Calculated properties

## K$_{3}$ScCl$_{6}$ (R$\bar{3}$), +1.6% uniaxial strain along [0001]
HSE12 results
lowest optical phonon at the zone centre (negative if imaginary): 53.91 cm⁻¹

## Sc$_{3}$Zr$_{2}$TiCo$_{6}$ (Cmmm), -1.2% biaxial strain in the (001) plane
r2SCAN meta-GGA results
remark: doubtful
lattice constant a: 4.383 Å
lattice constant b: 13.15 Å
lattice constant c: 6.362 Å
density: 6.509 g/cm³
mean distance to the nearest neighbour: 2.656 Å
shortest distance from Ti to its first shell of neighbours: 2.627 Å

## MnHfO$_{3}$ (R$\bar{3}$)
r2SCAN meta-GGA results
volume: 12 Å³/atom

## VW (Fd$\bar{3}$m)
r2SCAN meta-GGA results
density of states within about 0.2 eV of the Fermi level: 0.900 states/eV per atom
mean Fermi velocity: 5.123 10⁵ m/s
Drude plasma energy (mean over directions): 7.290 eV
resistivity times mean free path, ρλ (mean over directions): 5.803 10⁻¹⁶ Ω m²
energy relative to the Cmmm structure: -11.47 meV/atom

## copper(I) iodide (CuI) (F$\bar{4}$3m), on the lattice of CuAt
r2SCAN meta-GGA results
computed band gap: 1.4 eV
lab value: unstrained CuI (F-43m): band gap 3.0 eV (approximate)

## ordered ScTe$_{0.5}$S$_{0.5}$ (R3m), +2% biaxial strain in the (11-20) plane
HSE06 hybrid DFT results
volume: 21 Å³/atom

## zirconium diselenide (ZrSe$_{2}$) (R3m)
rVV10 results
volume: 26 Å³/atom

## CuGaC$_{4}$N$_{4}$ (P$\bar{4}$3m)
DD-r2SCANH results
computed smallest direct gap: 6.635 eV

## ZrHf$_{2}$TaN$_{4}$ (P2/m)
r2SCAN meta-GGA results
density of states within about 0.2 eV of the Fermi level: 0.343 states/eV per atom

## BeZnTe$_{2}$ (P3m1), -1.5% biaxial strain in the (0001) plane
M05 results
computed smallest direct gap: 3.602 eV

## Cs$_{3}$Ag$_{2}$Br (P4/mmm)
TASK results
hole mass (harmonic mean over directions): 0.387 m_e

## YMoGe (P4/nmm)
HISS results
remark: doubtful
volume: 20 Å³/atom

## CdZn$_{2}$S$_{2}$Se (C222)
DFT (PBEsol) results
remark: doubtful: two programs disagree under PBEsol
static dielectric constant: 19

## rhombohedral barium titanate
HISS results
volume: 13 Å³/atom
lab value: volume 12.83 Å³/atom (diffraction)

## cubic KPN₂ (Fd3̄m, No. 227)
DFT (PBEsol) results
remark: doubtful
formation energy: -0.6 eV/atom

## ordered Cs$_{1.5}$K$_{0.5}$Te (P$\bar{4}$m2)
PET-OMAD-S (machine-learned potential) results
volume: 54 Å³/atom

## Sn2GeSi9 (P3m1), +2.4% uniaxial strain along [0001]
HSE06 hybrid DFT results
volume: 23 Å³/atom

## Pt2NiCuAl2 (R3m), +4.5% shear strain between [1-100] and [11-20]
PBEsol+DMFT results
largest lasting moment of a d shell in the paramagnet: 0.275 μB
largest instantaneous moment of a d shell: 1.026 μB
mass enhancement of the quasiparticles: 1.575

## Na$_{2}$GaAlO$_{4}$ (I$\bar{4}$)
MACE-MPA-0 (machine-learned potential) results
lowest optical phonon at the zone centre (negative if imaginary): 137.0 cm⁻¹

## In2Se (P-3m1)
r2SCAN+D3(BJ) results
density of states within about 0.2 eV of the Fermi level: 0.290 states/eV per atom
mean Fermi velocity: 8.519 10⁵ m/s

## Mg$_{2}$Sc$_{2}$Ag$_{3}$Zn (P$\bar{4}$m2)
DFT-LDA results
computed band gap: 0.0 eV

## CsMg2Hg2As3 (Pmmm)
HSE06 hybrid DFT results
computed smallest direct gap: 0.641 eV

## Cd$_{2}$Mn$_{5}$Te$_{7}$ (R3m)
HSE06 hybrid DFT results
remark: not the ground state
computed band gap: 1.7 eV

## Nb2AlSb3 (P-4m2)
HISS results
computed band gap: 0.0 eV